K2Zn3S4 (P2/c): theory against experiment

Band gap
- expt.: 3.7 eV (powder, diffuse reflectance)
- calculated, r2SCAN meta-GGA: 3.24 eV